Simulation summary

PtAsF, 2D form, uniaxially strained in-plane by +3%, normal to a shortest lattice vector, remaining dimensions unchanged by PET-OMat-S (machine-learned potential) (remark: without LO-TO splitting) => ω_max(Γ) 310 cm^-1
Al2O3 [R3m] by CHGNet 0.3.0 (machine-learned potential) => cell volume per atom 9.3 Å^3/atom [measured: Al2O3 (R-3c): volume 8.50 Å³/atom (diffraction)]
TaNb2CO2 [Cm, #8] by AM05 => formation energy -1.29 eV per atom
ordered TiMo0.5W0.5Si4 [C222, #21] by PW91 => D(E) averaged from about 0.4 eV below to about 0.4 eV above E_F 0.360 states/eV per atom
GeSi2 [C2/m, #12], uniaxial strain ∥ [100]: +1.2% by MACE-MPA-0 (machine-learned potential) => cell volume per atom 21.4 Å^3/atom
Mg3SeTe2 [P3m1] by PBEsol => calculated energy gap 1.79 eV
Ta2ZnSn [Pmmm, #47], +0.8% biaxial strain parallel to (001) by PBE (remark: without LO-TO splitting) => ω_max(Γ) 186 cm^-1
Fe3CdSn [R3m, #160], (0001)-plane biaxial strain: +1.5%, cell clamped out of plane by PBE => mean nearest-neighbour distance 2.585 angstrom, minimum first-shell distance around Sn 2.699 angstrom, maximum distance from Sn to its first-shell neighbors 3.108 angstrom
NaMgAlS3 [C2/c, #15] by r2SCAN => first-shell ⟨d⟩ at the S site 2.166 angstrom
SiZrTa2O8 [P-4m2, #115] by PBEsol => calculated energy gap 0.00 eV
W2TiVO8 [Pmmm], +3% biaxial strain in the (001) plane by LDA (remark: doubtful) => D(E) averaged from about 0.4 eV below to about 0.4 eV above E_F 0.675 states/eV per atom
HfV2O6 [P-3m1, #164] by PBE => total magnetic moment per atom 0.22 μB/atom
Ag4PdNiSn2 [P-4m2, #115] by PBEsol (remark: doubtful) => DOS at the Fermi level 0.429 states/eV per atom
BaAl2HfO6 [P4/mmm, #123] by HSE06@PBE => calculated lowest direct bandgap 4.365 eV
BaCuCoAs2 [F222, #22] by PBEsol => cell volume per atom 19.6 Å^3/atom
B3P2As [Imm2, #44] by r2SCAN => cell volume per atom 12.3 Å^3/atom
WAg [Cmmm] by PBEsol => cell length a 3.026 angstrom, b 4.383 angstrom, c lattice constant 4.851 angstrom, mass per unit volume 15.05 g/cm^3, mean nearest-neighbour distance 2.663 angstrom, minimum first-shell distance around W 2.663 angstrom
B2PSb [R3m, #160], at 8 GPa by r²SCAN+D3(BJ) => cell volume per atom 13.9 Å^3/atom
InAl2Sb3 [P3m1, #156] by PBEsol (remark: without LO-TO splitting) => ω_max(Γ) 314 cm^-1
Cd2SSe [P3m1], -3.6% biaxial strain in the (0001) plane, other dimensions held by PBE0 => calculated energy gap 2.17 eV
CdInAlS4, sheet by PBE => calculated lowest direct bandgap 0.973 eV
In4GaBN6 [Cm, #8] by PBEsol => cell volume per atom 12.6 Å^3/atom
ordered Sb2S1.5Se1.5 [Pm, #6], (001)-plane biaxial strain: +2.4%, cell clamped out of plane by PBE+D3(BJ) => calculated lowest direct bandgap 0.912 eV [measured: Sb2S1.5Se1.5 (alloy, Pnma): band gap 1.33 eV (nanostructure, optical absorption)]
TiNi [P4/nmm, #129] by rSCAN => calculated energy gap 0.00 eV [measured: TiNi (austenite, Pm-3m): band gap 0 eV (metallic, no gap)]
AlB5N6 [P3m1, #156] by PBE => calculated lowest direct bandgap 4.506 eV
CoCu [Cmmm] by PBEsol => D(E) averaged from about 0.2 eV below to about 0.2 eV above E_F 1.020 states/eV per atom, ⟨v_F⟩ 3.269 10⁵ m/s, electron spin polarization in an energy window around E_F -66.78 %, largest local magnetic moment (spin contribution) 1.550 μ_B
ordered RuGe0.5Si0.5 [P21, #4], +1.5% biaxial strain parallel to (001) by PET-OMat-S (machine-learned potential) => lowest Γ-point phonon frequency excluding acoustic modes (imaginary reported as negative) 117.7 cm^-1
WReTe4 [P-6m2, #187] by rev-vdW-DF2 => D(E) averaged from about 0.2 eV below to about 0.2 eV above E_F 0.577 states/eV per atom, electron spin polarization in an energy window around E_F 16.66 %, largest local magnetic moment (spin contribution) 0.384 μ_B
MoTe4Br, 2D form, in-plane uniaxial ε = -1%, ⊥ shortest lattice translation by r2SCAN => strain energy E_s 0.196 meV/atom, σ_2D (uniaxial, tensile positive) -0.133 N/m
ordered Sn0.5Si0.5S2 [P-4m2, #115] by PBE+D3(BJ) => lowest Γ-point phonon frequency excluding acoustic modes (imaginary reported as negative) 42.13 cm^-1, average high-frequency dielectric constant 5.953, directionally averaged long-wavelength refractive index 2.440
TlI, sheet by LDA => hole effective mass (harmonic mean over directions) 0.253 mₑ
VSiC2 [P3m1, #156], at the lattice parameters of NbSiC2 by r2SCAN => D(E) averaged from about 0.4 eV below to about 0.4 eV above E_F 0.399 states/eV per atom, electron spin polarization in an energy window around E_F 77.53 %, largest local magnetic moment (spin contribution) 0.874 μ_B